At the an estimate of Ce³⁺'s light (r2SCAN+U ΔSCF and a learned potential's force constants) level, Ca2N3P (Cmce) shows an estimated Stokes shift of Ce³⁺ of 0.31 eV and an estimated width of each of Ce³⁺'s two emission bands at 300 K of 231 meV.
At the an estimate of Ce³⁺'s light (r2SCAN+U ΔSCF and a learned potential's force constants) level, Lu2ZrO5 (lutetium zirconium oxide) (Cmcm) shows an estimated Stokes shift of Ce³⁺ of 0.36 eV and an estimated width of each of Ce³⁺'s two emission bands at 300 K of 260 meV.
At the an estimate of Ce³⁺'s light (PBEsol ΔSCF and a learned potential's force constants) level, La3Al5O12 (Ia-3d) shows an estimated Stokes shift of Ce³⁺ of 0.30 eV and an estimated width of each of Ce³⁺'s two emission bands at 300 K of 241 meV.
At the an estimate of Ce³⁺'s light (r2SCAN+U ΔSCF and a learned potential's force constants) level, Li2O4SiSr (P3121) shows an estimated Stokes shift of Ce³⁺ of 0.26 eV and an estimated width of each of Ce³⁺'s two emission bands at 300 K of 218 meV.